Boltzmann equation in r²SCAN+U predicts that TiV2O4 (Cmmm) (temperature: 300) (remark: without scattering by spins) has a Tr(κ_ph)/3 at 300 K from the phonon Boltzmann equation at the r2SCAN+U level of 13.59 W/(m K), a lowest directional κ_L at 300 K (r2SCAN+U, phonon BTE) of 8.73 W/(m K) and a ratio of maximum to minimum directional lattice thermal conductivity at 300 K from the Boltzmann transport equation with r2SCAN+U of 2.49. r²SCAN predicts that hexagonal Hf5Sn3 (P6_3/mcm) has a bulk modulus B_0 of 121 GPa. AMSET without the carriers' screening of phonons (r²SCAN's bands fitted to HSE06's, with spin-orbit coupling) gives BeZnSi2As4 (I-4) a Fröhlich scattering fraction for electrons in the impurity-free crystal at 600 K of 88 %, an n-type power factor anisotropy at 600 K (AMSET, best-axis peak over worst-axis value at the same doping) of 1.0, an n-type PF_max at 600 K (AMSET, best axis) of 62.8 μW/(cm K²), an AMSET n-type conductivity at 600 K for n = 10¹⁹ cm⁻³ of 192 S/cm and an electron mobility at n = 10¹⁹ cm⁻³ and 600 K (AMSET) of 120 cm²/Vs. HSE gives orthorhombic SrSnO3 (Pnma) a calculated bandgap of 3.64 eV. In the lab, SrSnO3 (Pnma) shows a band gap of 4.1 eV. r²SCAN predicts that NaGeTaO5 (C2/c) has a volume of 12.8 Å^3/atom. In experiments on it, the volume is 12.88 Å³/atom (295 K, diffraction). strained cells' stresses (r²SCAN) predicts that tetragonal Ag2CdSiTe4 (I-42m) (temperature: 900, bands: hse06, carriers: holes, doping: 19) has a longitudinal modulus M passed to AMSET of 64 GPa. r²SCAN gives monoclinic Rb2Sb4O11 (110) (C2/m) a surface energy γ of 0.88 J m⁻². r²SCAN+U predicts that monoclinic Ba3Fe2Ge4O14 (C2) has a volume of 14.5 Å^3/atom. r²SCAN predicts that rhombohedral Hf3Co8Cu (11-26) (R3m) has a surface energy γ of 2.45 J m⁻². r²SCAN gives ThTaN3 (Pnma) a density of 11.53 g/cm³, an energy relative to the most stable decomposition products of -174 meV/atom and an atomization energy per atom of 7.34 eV per atom. r²SCAN predicts that monoclinic K2AsS3 (C2/m) has a density of 2.24 g/cm³, an energy relative to the most stable decomposition products of 24 meV/atom and an atomization energy per atom of 3.17 eV per atom. Eliashberg theory (on r²SCAN's linear response, with PBEsol's spin-orbit correction) gives rhombohedral PtTe (R-3m) (spin-orbit: if heavy) an intrinsic coherence length ξ_0 (r²SCAN, SOC-corrected where applicable) of 3082 nm and a λ⟨ω²⟩ (r2SCAN, with any SOC correction) of 65 meV². r²SCAN gives hexagonal Sc5MgGa3 (0001) (P6_3/mcm) a work function φ of 3.01 eV. r²SCAN gives tetragonal Hg2SnSiAs4 (100) (I-4) a surface energy γ of 0.58 J m⁻². HSE predicts that Cd2B2O5 (P-1) has a calculated bandgap of 4.32 eV. Boltzmann equation in r²SCAN gives tetragonal ZnBeTe2 (P-4m2) a r2SCAN BTE coherent share of κ_lat at 300 K of 0.20 %, a κ_L,max/κ_L,min (r2SCAN, 300 K) of 1.2, a r2SCAN phonon thermal conductivity κ_ph in the direction of poorest heat conduction at 300 K of 17.66 W/(m K), a mean fractional phonon linewidth ⟨Γ/ω⟩ at T = 300 K from r²SCAN of 0.5 % and a BTE-calculated mean phonon thermal conductivity κ_ph at 300 K using the r²SCAN functional of 20.06 W/(m K). r²SCAN predicts that hexagonal Li2O2 (0001) has a surface energy γ of 0.97 J m⁻². r²SCAN+rVV10 predicts that RuB2 (Pnma) has a magnetic moment per atom of 0.00 μB/atom. r²SCAN gives CdSc2S4 (Fd-3m) an E_f of -1.82 eV per atom. r²SCAN gives monoclinic MgZn2Se3 (Cc) a phonon thermal conductivity κ_ph in the direction where it is highest, from the Boltzmann equation with r2SCAN at 300 K of 12.28 W/(m K). r²SCAN predicts that rhombohedral Cu3Si2 (R-3m) has a r2SCAN resistivity of a square wire of width 8 nm at 300 K, including any spin-orbit correction of 17.3 μΩ cm, an electron transport relaxation time τ_tr at 300 K (Drude model, r2SCAN, incl. any SOC correction) of 9.6 fs, a phonon contribution to the resistivity at 77 K from Ziman's formula with the r2SCAN functional and any spin-orbit coupling (SOC) correction of 1.44 μΩ cm, an ω_p (r2SCAN + SOC correction, if any) of 7.05 eV, a phonon-limited (1/ρ)(dρ/dT) at T = 300 K of 0.375 % per K and a resistivity anisotropy ρ_max/ρ_min (r2SCAN, with any spin-orbit correction) of 1.88. r²SCAN+rVV10 predicts that hexagonal Tb (20-23) (P6_3/mmc) has a surface energy γ of 1.24 J m⁻². DD-RSH-CAM with spin-orbit coupling predicts that hafnon (HfSiO4) has an offset of the lowest direct gap above the band gap calculated with DD-RSH-CAM of 0.41 eV. r²SCAN gives monoclinic ordered Hf1.5Zr0.5N (20-1) (C2/m) a work function φ of 3.45 eV.